Computed values

Task: estimate the HSE06 with spin-orbit coupling where it matters, over all directions result for Ga₂AlN₃ (Imm2, no. 44).
Answer: effective mass of electrons 0.25 m₀

Task: estimate the DFT-r2SCAN result for the (31-2) surface of Nb5Mo5Si6 (Cm).
Answer: surface energy 2.41 J m-2

Q: What does DFT-HSE06 give for Tm₂MgS₄ thiospinel (remark: 4f levels left out)?
A: The calculated band gap E_g is 2.85 eV.

Q: What does r2SCAN+rVV10 give for the (110) BaC₂O₂N₄·3H₂O surface (P2₁/c, no. 14)?
A: The surface energy is 0.33 J m-2.

Q: What does DFT (LDA) give for the (100) surface of PbGe7 (P-43m)?
A: The electron work function is 4.46 eV.

Task: estimate the r2SCAN+rVV10 result for the (210) ThWSi₂ surface (Pnma, no. 62).
Answer: surface energy 1.76 J m-2

Task: estimate the DFT-r2SCAN result for HfMoP (P6̄2m, no. 189).
Answer: shear modulus μ 129 GPa and E-modulus 322 GPa

Q: What does DFT-r2SCAN give for ZrAgZn (P4/nmm, no. 129)?
A: The weighted surface energy of the Wulff shape is 1.257 J m-2, the dominant facet family's share of the equilibrium crystal shape (ECS) area is 31 %, the flatness of the minimum-surface-energy crystal shape is 1.37, the elongation of the Wulff shape is 1, the particle sphericity from the Wulff construction is 0.92 and the energy of formation of a 5 nm nanocrystal is 0.066 eV/atom.

Task: estimate the r2SCAN+rVV10 result for Pb15CrS48 (Cm).
Answer: formation energy -0.26 eV/atom

Q: What does a Pourbaix diagram (r2SCAN, with tabulated energies of ions and oxides) give for Sc₂CoGa₈ (P4/mmm, no. 123) (pH: 7)?
A: The thermodynamic driving force for aqueous decomposition at pH 7 and a potential of 0 V is 1.67 eV/atom, the atomic fraction lost to dissolution or gas evolution at pH 7 and 0 V (excluding O and H) is 9 % and the volume ratio of oxygen-containing solid products to the parent phase at pH 7 and 0 V is 1.5.

Task: estimate the RPBE result for the (0001) TiReSi surface (P6̄2m, no. 189) (slab: large).
Answer: hydrogen adsorption energy calculated with the RPBE functional -0.902 eV

Task: estimate the DFT-r2SCAN result for Fe₃GaAl₂ (P4/mmm, no. 123).
Answer: highest magnetic moment on any atom 2.53 Bohr magnetons, μ_0M 0.00 T, magnitude of the spin polarisation P at the Fermi energy 0.00 % and energy advantage of parallel spin alignment over the best alternative arrangement -123 meV per magnetic atom